Computed values

- Ag2Al2S3Te in C2, +0.8% uniaxial strain along [001]: HSE06 (remark: doubtful) directionally averaged hole effective mass (harmonic mean) 1.220 mₑ
- LiCa2AgCl6 in R3, under 1 GPa: vdW-DF directionally averaged hole effective mass (harmonic mean) 3.474 mₑ
- LiBiO2 in P4/nmm: rev-vdW-DF2 directionally averaged hole effective mass (harmonic mean) 0.281 mₑ, median optical transition energy E_med 3.475 eV
- WSe2 in P-6m2, under 2 GPa: r2SCAN directionally averaged hole effective mass (harmonic mean) 1.041 mₑ; vs lab value: WSe2 (single layer, P63/mmc): hole mass = 0.54 m_e (monolayer, film, ARPES)
- Zr2Sn2S5Se3 in P3m1: TM directionally averaged hole effective mass (harmonic mean) 0.336 mₑ
- Ba2SnTe3 in C2/c, at 1.5 GPa: PBEsol (remark: doubtful) directionally averaged hole effective mass (harmonic mean) 0.898 mₑ
- C7H7NO2S4 in P21/c, under 2 GPa: PBEsol+D3(BJ) (remark: doubtful) directionally averaged hole effective mass (harmonic mean) 4.746 mₑ
- InAlPSb in P2221: optPBE-vdW (remark: doubtful: the gap is so narrow that the bands may be inverted) directionally averaged hole effective mass (harmonic mean) 0.078 mₑ
- Cs2AuBi in Cmcm: SG4 directionally averaged hole effective mass (harmonic mean) 1.176 mₑ
- Mg2Al2Se5 in P-3m1: rev-vdW-DF2 directionally averaged hole effective mass (harmonic mean) 0.601 mₑ
- MgZn6S6Se in R3m, +2% biaxial strain parallel to (0001), zero out-of-plane strain: PBEsol directionally averaged hole effective mass (harmonic mean) 0.421 mₑ, strain energy per atom 7.779 meV/atom, mean in-plane normal stress in the tension-positive convention 3.184 GPa
- Sn2Te5 in C2/m: r2SCAN directionally averaged hole effective mass (harmonic mean) 0.120 mₑ
- SrGeTe2 in P4/mmm: optB88-vdW (remark: doubtful) directionally averaged hole effective mass (harmonic mean) 0.152 mₑ
- C4H6N6O3 in C2/c, +1.2% (001) biaxial strain: r2SCAN+D3(BJ) (remark: doubtful) directionally averaged hole effective mass (harmonic mean) 6.075 mₑ
- C4H6N2S3 in P21/c: r2SCAN+D3(BJ) (remark: doubtful: the cell isn't fully relaxed) directionally averaged hole effective mass (harmonic mean) 4.381 mₑ
- Kr in Fm-3m, at 6 GPa: mBEEF (remark: doubtful) directionally averaged hole effective mass (harmonic mean) 1.185 mₑ
- Cl in Pbca: r2SCAN+D3(BJ) directionally averaged hole effective mass (harmonic mean) 2.666 mₑ
- Ga4Y3N7 in R3m: PBEsol directionally averaged hole effective mass (harmonic mean) 0.479 mₑ
- Si3Ge5 in R3m, +1.5% (0001) biaxial strain: PBEsol (remark: doubtful: the gap is so narrow that the bands may be inverted) directionally averaged hole effective mass (harmonic mean) 0.139 mₑ
- Ba2TlNbO6 in I4/m: r2SCAN (remark: doubtful) directionally averaged hole effective mass (harmonic mean) 0.761 mₑ
- Cd3Zn2Se4Te in R3m: r2SCAN directionally averaged hole effective mass (harmonic mean) 0.266 mₑ, Hill shear modulus 18.27 GPa, modulus of elasticity (Hill average) 49.05 GPa, C11 78.06 GPa, C12 37.05 GPa
- CaAg2TiSSe3 in P1: PBEsol directionally averaged hole effective mass (harmonic mean) 0.418 mₑ
- Rb2KAu3Bi2 in R-3m, [0001]–[11-20] shear strain: +4.5%: WC directionally averaged hole effective mass (harmonic mean) 0.353 mₑ
- Pb3SnTe4 in C2/m, -0.5% (001) biaxial strain: r2SCAN directionally averaged hole effective mass (harmonic mean) 0.103 mₑ, strain energy per atom 0.481 meV/atom, mean in-plane normal stress in the tension-positive convention -0.438 GPa
- Mg2HfZrN4 in P2/m: GLLB-SC directionally averaged hole effective mass (harmonic mean) 0.572 mₑ
- Mg2Al2S2Se3 in P-3m1: r2SCAN+D3(BJ) directionally averaged hole effective mass (harmonic mean) 0.584 mₑ
- InAlN2 in P3m1: AK13 directionally averaged hole effective mass (harmonic mean) 0.658 mₑ
- Li2CuTaS4 in Pc: r2SCAN (remark: doubtful) directionally averaged hole effective mass (harmonic mean) 2.029 mₑ
- K2LiGaF6 in Fm-3m, under 2.5 GPa: HSE06 (remark: doubtful) directionally averaged hole effective mass (harmonic mean) 2.620 mₑ
- CH4N2Te in Pnma: PBEsol+D3 (remark: doubtful) directionally averaged hole effective mass (harmonic mean) 2.700 mₑ
- SrHOI in P63mc: r2SCAN+D3(BJ) directionally averaged hole effective mass (harmonic mean) 0.885 mₑ
- C5H4O3 in P21/c, under 2 GPa: r2SCAN+D4 directionally averaged hole effective mass (harmonic mean) 6.705 mₑ